r2SCAN+rVV10 predicts that NbCs3Cl8 (P63mc, hexagonal) has a volume of 32.4 Å³/atom.
DFT-r2SCAN predicts that Sc3OsCu2 (P-3m1) has a volume of 16.7 Å³/atom.
DFT-r2SCAN predicts that InCo5La12 (Immm, orthorhombic) has a volume of 28.6 Å³/atom.
DFT-r2SCAN predicts that hexagonal SnMn3 has a volume of 16.5 Å³/atom. In the lab, SnMn3 (P63/mmc) shows a volume of 15.77 Å³/atom (diffraction).
r2SCAN+rVV10 gives SnTl2Cl6 (Fm-3m, cubic) a volume of 26.7 Å³/atom. As measured, SnTl2Cl6 (Fm-3m) has a volume of 27.53 Å³/atom (diffraction).
r2SCAN+rVV10 predicts that CoNbAs (Pnma, orthorhombic) has a volume of 13.8 Å³/atom.
DFT-PBEsol gives In5CoCa (P4/mmm, tetragonal) a volume of 21.9 Å³/atom.
DFT-r2SCAN gives GaTcFe2 (I4/mmm, tetragonal) a volume of 12.9 Å³/atom.